PdCu6Al7 in P2/m
functional: BEEF-vdW
mean atomic volume: 13.7 Å³ per atom

PtNi2Sn4 in R-3m
functional: SevenNet-l3i5 (machine-learned potential)
bulk modulus K: 100 GPa

W2MoGe6 in C222
functional: GGA-PBEsol
bulk modulus K: 186 GPa

IrSn in Pm-3m
functional: MS-B86bl
remark: doubtful: it includes the strain energy of another functional's geometry
ΔHf: 0.11 eV atom⁻¹

ScBr2I in C2/m
functional: MACE-MPA-0+D3(BJ) (machine-learned potential)
lowest optical phonon frequency at Γ (imaginary shown as negative): 34.59 1/cm

Lu6IrTeSe in P-62c
functional: PET-MAD-S 1.6 (machine-learned potential)
remark: without LO-TO splitting
highest phonon wavenumber at q = 0 (without LO–TO splitting): 158 1/cm

Pt3AgSi6 in R-3m
functional: MACE-MPA-0 (machine-learned potential)
bulk modulus K: 113 GPa

Sr2TeBr2 in R-3m
functional: MACE-MPA-0+D3(BJ) (machine-learned potential)
ΔHf: -2.14 eV atom⁻¹

GaAl4N2P3 in R3m
functional: r²SCAN
density: 3.039 g/cm3
⟨dNN⟩: 2.101 angstrom
cell parameter a: 3.576 angstrom
unit-cell parameter c: 44.18 angstrom
average nearest-neighbor distance at the 4-coordinate P site: 2.290 angstrom

Sc2PdSb3 in P-4m2, -0.75% biaxial strain in the (001) plane
functional: HSEsol
computed energy gap: 0.00 eV

Sn2CdO3 in Pmn21, on the lattice of Sn2MgO3
functional: r2SCAN+D3(BJ)
computed direct gap Eg,dir: 1.047 eV

TmZnSn in P63/mmc, on the lattice of TmZnAl
functional: GGA-PBEsol
⟨dNN⟩: 2.759 angstrom
average nearest-neighbor distance at the 3-coordinate Sn site: 2.589 angstrom

TiNb2Si2 in P4/mbm
functional: r²SCAN
ΔHf: -0.82 eV atom⁻¹

barium hafnium sulfide in R-3
functional: r²SCAN
mean atomic volume: 26.8 Å³ per atom

Ca2Pt2In in Immm
functional: r²SCAN
ΔHf: -0.97 eV atom⁻¹

Cd2Ge3O8 in C2/m, +2.4% uniaxial strain along [100]
functional: r²SCAN
cell parameter a: 11.16 angstrom
b-axis length: 5.851 angstrom
unit-cell parameter c: 4.930 angstrom
density: 6.302 g/cm3
⟨dNN⟩: 1.937 angstrom
shortest O nearest-neighbour distance: 1.866 angstrom

Ni4SnSi3 in Cmm2
functional: r²SCAN
lowest optical phonon frequency at Γ (imaginary shown as negative): 46.91 1/cm

wurtzite GaP in P63mc
functional: GGA-PBEsol
mean atomic volume: 20.1 Å³ per atom
lab value: GaP (F-43m): volume 20.24 Å³/atom (diffraction)

BaRhO6I in P312
functional: r²SCAN
unit-cell parameter c: 5.793 angstrom
density: 5.595 g/cm3

Li3MgV2Pd18 in I4mm
functional: r²SCAN
N(E) within ~0.4 eV of EF: 0.901 states/eV per atom
spin polarisation of the electronic states near the Fermi level: 20.90 %
largest atomic spin magnetic moment: 1.720 μB

Ag2ZnBr4 in Aem2
functional: PET-MAD-S 1.6 (machine-learned potential)
ΔHf: -0.77 eV atom⁻¹

Cs3RbK2P2 in P3m1
functional: r²SCAN
effective mass of electrons: 0.21 m_e

hexagonal perovskite barium nickelate, -1% biaxial strain in the (11-20) plane
functional: TPSSh
computed direct gap Eg,dir: 2.575 eV

Sc6BC in P2/m, -0.8% biaxial strain in the (001) plane
functional: r²SCAN
mean atomic volume: 20.4 Å³ per atom